Simulation summary

Within DFT-PBEsol, a thin film exposing the (11-20) face of BaAg₂Al (thickness: approx. 11 Å, indexing: ordered cell, substitution: Au for outermost Ag) is found to have a mean nearest-neighbor separation of 2.795 Å, a vertical distance between the top and bottom atoms of 9.505 Å and a minimum distance d_min from a substitution site to any atom in the rest of the slab of 2.587 Å.
a (1 0 1)-oriented tetragonal PtTe surface (P4₂/mmc) (13.6-Å-thick slab) was studied in HISS, where its calculated electronic band gap equals 0.80 eV. In the lab, bulk PtTe (R-3m) shows a band gap of 0 eV (a metal, no gap).
monoclinic Cu₈Pt₃ (C2/m) was studied in PET-OMat-S (machine-learned potential), where its formation energy equals -0.13 eV atom⁻¹.
orthorhombic LaZnSi (Cmcm) was studied in DFT-r2SCAN, where its lattice parameter a equals 4.201 Å, its lattice parameter b equals 7.278 Å, its c-axis lattice parameter equals 8.841 Å, its ρ_calc equals 5.710 g/cm3, its mean nearest-neighbor separation equals 2.711 Å and its average bond length from Si to its 3 closest atoms equals 2.426 Å.
A neutral Y vacancy in cubic YGaF₆ (Fm-3m) (pure-element reservoirs, 32-atom supercell) was studied in DFT-r2SCAN, where its energy of formation equals 22.16 eV.
a (11-20)-oriented rhombohedral BeHgS₂ surface (R3m) (5.6-Å-thick slab) was studied in MACE-MPA-0 (machine-learned potential), where its E_surf equals 0.14 J/m^2.
tetragonal ordered LaP₀.₂Sb₀.₈ (I4/mmm) was studied in r²SCAN+D4, where its volume per atom equals 33.6 A^3/atom.
A Sb atom occupying a S lattice site in monoclinic Cu₂Al₂STe₃ (C2) (1/4 substitution) was studied in DFT-PBEsol, where its substitution energy E_sub equals 2.11 eV.
Within DFT-HSE06, KLiBr2 (Cmcm) is found to have a formation energy of -1.82 eV atom⁻¹.
Within DFT-PBEsol, a (1 0 0)-oriented tetragonal La₄SnSe₃ surface (I4/mmm) (6.1-Å-thick slab) is found to have an electronic DOS in a window of about ±0.2 eV centered on the Fermi energy of 0.611 states/eV per atom.
Within r²SCAN+D3(BJ), a sheet of TiSn4S9Se (Cm) (1 layer) is found to have an ionization energy of 6.41 eV.
Nb substituting for Hf (site 2 of 3) in a sheet of Hf3TiS4Se4 (1 in 9) was studied in DFT (LDA), where its vacuum work function equals 5.62 eV.